Formula  Space group  Case  Method  Remark  Result  experiment
trigonal NaRb2  No. 164  -  PBEsol  -  mean density of states in a window of roughly ±0.4 eV centred on EF 0.705 states/eV per atom; mixing energy relative to Rb and Na in the Im-3m structure 23.33 meV/atom  -
zinc-blende GaP  F-43m  -2.25% biaxial strain in the (001) plane  PET-OMAD-S (machine-learned potential)  -  atomic volume 19.6 Å3/atom  unstrained GaP (F-43m): volume 20.24 Å³/atom (diffraction)
CGeTi2 MAX phase  No. 194  -  MACE-MPA-0 (machine-learned potential)  -  atomic volume 13.4 Å3/atom  -
Al  Fm-3m  -  PBEsol  -  bulk modulus B 84 GPa  bulk modulus 76 GPa (fcc, 298 K, from elastic constants)
hexagonal C2NbTa  No. 187  -  PBE  -  mean density of states in a window of roughly ±0.2 eV centred on EF 0.807 states/eV per atom; mean Fermi speed 3.403 10⁵ m/s  -
tetragonal Si5Sn  No. 119  -  LDA  without LO-TO splitting  highest Γ-point phonon frequency 479 cm^-1  -
cubic NiH (nickel hydride)  No. 225  -  PBE  -  atomic volume 6.4 Å3/atom  -
fluorite-type PtGa2  Fm-3m  -  PBEsol  -  a-axis lattice constant 5.922 Å; density 10.70 g/cm3; mean nearest-neighbour (NN) spacing 2.564 Å  a = 5.92 Å (fluorite, 298 K)
Al3PAs2  P3m1  -  PBEsol  -  lowest zone-center optical phonon frequency (negative if imaginary) 65.07 cm^-1; lattice thermal conductivity (κxx + κyy + κzz)/3 at 300 K 47.39 W m⁻¹ K⁻¹; lattice thermal conductivity κ⊥ (normal to c) at 300 K 52.44 W m⁻¹ K⁻¹; κL along the c axis at 300 K 37.29 W m⁻¹ K⁻¹; average κL at 300 K (isotopically pure) 47.39 W m⁻¹ K⁻¹; one-third of the trace of the high-frequency dielectric tensor 9.107  -
TiSiC2  R3m  +2% uniaxial strain along [1-100]  r²SCAN0  -  calculated band gap 2.82 eV  -
hexagonal nickel(II) selenide  No. 194  -  r2SCAN  -  bulk resistivity × MFP, directional mean 9.402 10⁻¹⁶ Ω m²; ρλ figure of merit for basal-plane transport 12.42 10⁻¹⁶ Ω m²; out-of-plane (c-axis) ρλ product 6.329 10⁻¹⁶ Ω m²; Poisson's ratio (Hill) 0.404; aggregate compressional wave velocity VP 4.610 km s⁻¹; aggregate shear-wave velocity VS 1.853 km s⁻¹  -
B2 HfRu  -  -  PET-OMAD-S (machine-learned potential)  -  atomic volume 16.5 Å3/atom  volume 16.77 Å³/atom (diffraction)